Simulation summary

Within DFT (LDA), a sheet of Sb4S3Te3 [Cm] (2 layers) (remark: doubtful) is found to have an ionization potential of 5.91 eV.

The (010) surface plane of Ba3Zn2As4 [C2/m] (t_film = 9.0 Å) was studied in PBE+D3(BJ), where its ionization potential equals 3.03 eV.

Within revPBE, the (001) surface plane of GeSnO4 [P2_1/c] (t_film = 5.1 Å) is found to have an ionization potential of 7.05 eV.

A sheet of HfZrS4 [P2/m] (2 layers) was studied in PBE+D3(BJ), where its ionization potential equals 6.35 eV.

The (110) surface plane of cubic AlP (t_film = 9.7 Å) was studied in rSCAN, where its ionization potential equals 6.05 eV.

The (010) surface plane of PbGeSSe [Pmn2_1] (t_film = 11.5 Å) was studied in HSE06@PBE, where its ionization potential equals 3.70 eV.

Within DFT-r2SCAN, the (110) surface plane of zinc blende SiGe [F-43m] (9.9 Å thick hydrogen-passivated film) is found to have an ionization potential of 4.70 eV.

Within HSE06@PBE, the (10-10) surface plane of LiBaBi [P-62m] (t_film = 21.8 Å) is found to have an ionization potential of 2.94 eV.

Within HSE06@PBE, the (010) surface plane of BiSeCl [Pnma] (t_film = 4.2 Å) is found to have an ionization potential of 6.42 eV.

Within DFT-PBEsol, the (11-20) surface plane of Al3P2As [P3m1] (t_film = 5.9 Å) is found to have an ionization potential of 5.50 eV.

Within DFT-PBEsol, the (110) surface plane of tetragonal GeS2 [I-42d] (t_film = 7.9 Å) is found to have an ionization potential of 6.61 eV.

Within DFT (LDA), the (11-20) surface plane of YScAlN3 [P3m1] (t_film = 7.9 Å) is found to have an ionization potential of 3.43 eV.

A sheet of ZrS2 was studied in DFT (LDA), where its ionization potential equals 6.49 eV.

In experiments on the (001) surface of TiO2 (P42/mnm), the ionisation energy is 7.36 eV (single crystal, (001) face, photoelectron spectroscopy). The (001) surface plane of rutile TiO2 (t_film = 7.4 Å) was studied in DFT-PBE, where its ionization potential equals 5.68 eV.

Within DFT-HSE06, the (11-20) surface plane of PbZnSSe [P3m1] (t_film = 3.9 Å) (remark: doubtful: the cells may differ in a second way, such as a distortion that only some of them made, so their differences needn't come from the stated change) is found to have an ionization potential of 5.68 eV.

Within DFT-PBEsol, neutral Te on the W site in a sheet of WTe2 (36-atom supercell) is found to have an ionization potential of 4.51 eV.

The (0001) surface plane of Bi2O3 [R-3c] (t_film = 4.6 Å) was studied in DFT-r2SCAN, where its ionization potential equals 4.76 eV.

The (100) surface of CdSnO3 [C2/m] (11.6 Å film) was studied in DFT-r2SCAN, where its ionization potential equals 7.21 eV.

The (110) surface of 3C-SiC [F-43m] (12.3 Å film, hydrogen-capped) was studied in rSCAN, where its ionization potential equals 5.33 eV.

Within r2SCAN+D3(BJ), a sheet of In2SbI [P63mc] (1 layer) (remark: doubtful) is found to have an ionization potential of 4.69 eV.

The (010) surface plane of InGaAs2 [Cm] (t_film = 6.3 Å) was studied in DFT (LDA), where its ionization potential equals 5.06 eV.

Within DFT (LDA), the (11-20) surface plane of SnSi3 [P3m1] (8.0 Å thick hydrogen-passivated film) is found to have an ionization potential of 4.84 eV.

Within DFT-PBEsol, the (100) surface plane of KH2N [P4_2/ncm] (t_film = 7.4 Å) is found to have an ionization potential of 3.24 eV.

The (11-20) surface of Cs2O [R-3m] (10.7 Å film) was studied in DFT-PBE, where its ionization potential equals 2.11 eV.